Computed values

compound; symmetry; experimental value; theory; remark; theoretical energy gap [eV]
AsDyTe; Pnma; -; DFT (r2SCAN); 4f levels left out; 0.33
Ba4BrISb2; R-3m; -; DD-r2SCANH with spin-orbit coupling; -; 1.74
Al2CuLiSe4; Pc; -; hybrid DFT (HSE06); -; 3.07
BaMg2Sb2; I4/mmm; -; hybrid DFT (HSE06); -; 0.87
AlF6KRb2; Fm-3m; -; hybrid DFT (HSE06); -; 8.92
AlBLi2O4; I-4; -; r2SCAN+U; -; 6.86
RaBa2Sb2; P-3m1; -; DFT (r2SCAN); -; 0.57
CdP4; P21/c; band gap 0.91 eV; r2SCAN+rVV10; -; 0.51
RhY3; Pnma; band gap 0 eV (a metal, no gap); DFT-PBE; -; 0.00
AlHO2; P212121; -; GW (G0W0 from r2SCAN); -; 9.53
BiFO; P31m; BiFO (P4/nmm): band gap 3.4 eV; hybrid DFT (HSE06); -; 2.60
BaMn2Sb2; I4/mmm; band gap 0.41 eV (tetragonal ThCr2Si2-type, four-probe electrical resistivity); hybrid DFT (HSE06); -; 0.78